* RbLiPdF6 (space group P312): HSE06 unit cell dimension a 5.277 angstrom, unit cell dimension c 6.185 angstrom
* Al$_2$Cu$_2$STe$_3$ (space group No. 5), Br dopant on a Te site (site 1 of 2), sublattice concentration 1/12: r2SCAN unit cell dimension a 12.86 angstrom, b-axis lattice constant 5.853 angstrom, unit cell dimension c 5.915 angstrom, ⟨d⟩ from the doped site to its 4 NNs 2.870 angstrom, relative variation of the volume per atom 0.639 %
* AlIn$_4$Mg$_3$Ba$_2$ (space group No. 21): r2SCAN unit cell dimension a 6.791 angstrom, b-axis lattice constant 6.828 angstrom, unit cell dimension c 12.40 angstrom
* beta′-MoO$_3$ (space group No. 14): r2SCAN unit cell dimension a 7.189 angstrom, b-axis lattice constant 7.626 angstrom, unit cell dimension c 10.54 angstrom, lattice angle β of the conventional cell 131.9 ° [observed: a = 7.425 Å (neutron powder diffraction, on the paper's own axes)]
* Y2PtN2 (space group I4/mmm), O substituting for N, 1 in 10: r2SCAN unit cell dimension a 3.434 angstrom, unit cell dimension c 12.67 angstrom, ⟨d⟩ from the doped site to its 6 NNs 2.391 angstrom, relative variation of the volume per atom -0.512 %
* SnZnCu$_2$S$_4$ (space group No. 82), Cd dopant on a Sn site, sublattice concentration 1/4: r2SCAN unit cell dimension a 5.399 angstrom, unit cell dimension c 10.88 angstrom, ⟨d⟩ from the doped site to its 4 NNs 2.503 angstrom, relative variation of the volume per atom -0.036 %
* VNb$_3$Ta$_4$ (space group No. 123): r2SCAN unit cell dimension a 3.268 angstrom, unit cell dimension c 13.09 angstrom
* TiSe2, P substituting for Se in a sheet, 1 in 24: r2SCAN unit cell dimension a 3.548 angstrom, thickness between the outermost atoms 3.074 angstrom, ⟨d⟩ from the doped site to its 3 NNs 2.402 angstrom, ΔA$_{atom}$/A$_{atom}$ -0.396 %
* Ba4CeMn3O12 (space group R-3m), N substituting for O (6-fold site), 1 in 36: PBEsol (remark: not the ground state) unit cell dimension a 5.754 angstrom, unit cell dimension c 28.68 angstrom, ⟨d⟩ from the doped site to its 2 NNs 1.820 angstrom, relative variation of the volume per atom 0.108 %
* Ru$_4$V$_3$Sc (space group No. 123): r2SCAN unit cell dimension a 4.283 angstrom, unit cell dimension c 6.082 angstrom
* MgC$_2$ (space group No. 136), Cd dopant on a Mg site, sublattice concentration 1/16: HSE06 unit cell dimension a 3.931 angstrom, unit cell dimension c 4.999 angstrom, ⟨d⟩ from the doped site to its 2 NNs 2.172 angstrom, relative variation of the volume per atom 1.206 %
* Ga$_8$Cu$_4$Y (space group No. 12), Pd dopant on a Cu site, sublattice concentration 1/8: r2SCAN unit cell dimension a 10.21 angstrom, b-axis lattice constant 8.700 angstrom, unit cell dimension c 5.242 angstrom, ⟨d⟩ from the doped site to its 10 NNs 2.655 angstrom, relative variation of the volume per atom 0.754 %